Calculated properties

RbTeO2F (No. 11); HSE; calculated bandgap energy 4.4 eV
CsScW2O8 (cesium scandium tungsten oxide) (No. 164); HSE; calculated bandgap energy 5.8 eV
BaCd2I6 (barium cadmium iodide) (No. 13); r²SCAN+rVV10; calculated bandgap energy 2.8 eV
InSiTe3 (No. 148); HSE; calculated bandgap energy 1.2 eV
BaSrAs2 (barium strontium arsenide) (No. 189); HSE; calculated bandgap energy 0.9 eV
Rb2As3 (rubidium arsenide) (No. 69); HSE; calculated bandgap energy 0.9 eV
spinel mercury chromite; HSE; calculated bandgap energy 2.4 eV
AlAsO4 (aluminium arsenate) (No. 152); HSE; calculated bandgap energy 6.3 eV
BaHgGeS4 (Ama2); HSE; calculated bandgap energy 3.0 eV
NaTlF4 (sodium thallium fluoride) (No. 123); HSE; calculated bandgap energy 4.0 eV
AlSe (aluminum monoselenide) (No. 58); HSE; calculated bandgap energy 2.3 eV
KLiI2 (potassium lithium iodide) (No. 33); DD-r²SCANH with spin-orbit coupling; calculated bandgap energy 6.1 eV
RbPbF3 (rubidium lead fluoride) (No. 160); HSE; calculated bandgap energy 4.7 eV
CsMnP (cesium manganese phosphide) (No. 129); r²SCAN+rVV10; calculated bandgap energy 0.9 eV
BaGeN2 (No. 64); an optimally tuned hybrid with spin-orbit coupling; calculated bandgap energy 3.6 eV
Tl5Ag(PO4)2 (P1); r²SCAN+rVV10; calculated bandgap energy 1.8 eV
KIrTe2 (R-3m); QSGW; calculated bandgap energy 1.6 eV
CaCd2P2 (P-3m1); HSE; calculated bandgap energy 1.6 eV; vs lab value: band gap 1.58 eV (powder, photoluminescence)
ZnBe2I4Br2 (No. 84); G0W0 with spin-orbit coupling; calculated bandgap energy 5.4 eV
AsPO4 (No. 4); DD-r²SCANH with spin-orbit coupling; calculated bandgap energy 7.2 eV
Zn2Sb3I (No. 15); HSE; calculated bandgap energy 1.7 eV
Cs2NaYCl6 (cesium sodium yttrium chloride) (No. 225); HSE; calculated bandgap energy 6.5 eV
B8 magnesium telluride; evGW0; calculated bandgap energy 1.9 eV; vs lab value: MgTe (F-43m): band gap 3.5 eV (quoted in the Experimental column of Table 1)
LaBiTe (P4/nmm); r²SCAN+rVV10; calculated bandgap energy 0.0 eV
Tl3CS3Cl (No. 160); r²SCAN+rVV10; calculated bandgap energy 0.7 eV
BaZnAsH (No. 129); r²SCAN; calculated bandgap energy 0.6 eV
ZrTiS4 (zirconium titanium sulfide) (No. 10); HSE; calculated bandgap energy 1.1 eV
ZnGa2As2PH3S (No. 36); HSE; calculated bandgap energy 2.4 eV
PbSb2O6 (P-31m), start: r²SCAN; GW (G₀W₀@r²SCAN); calculated bandgap energy 4.0 eV; vs lab value: band gap 3.54 eV (powder, UV-vis diffuse reflectance)
CaInTeI2 (No. 164); HSE; calculated bandgap energy 1.7 eV
CdSnTeO6 (No. 146); HSE; calculated bandgap energy 3.3 eV
LaTbC4 (C2/m); r²SCAN (remark: 4f levels left out); calculated bandgap energy 0.0 eV